How well do first-principles methods describe AuSb2H4F16 (P-1)?

Volume
- calculated, r2SCAN+rVV10: 11.93 Å³/atom
- lab: 12.93 Å³/atom (diffraction)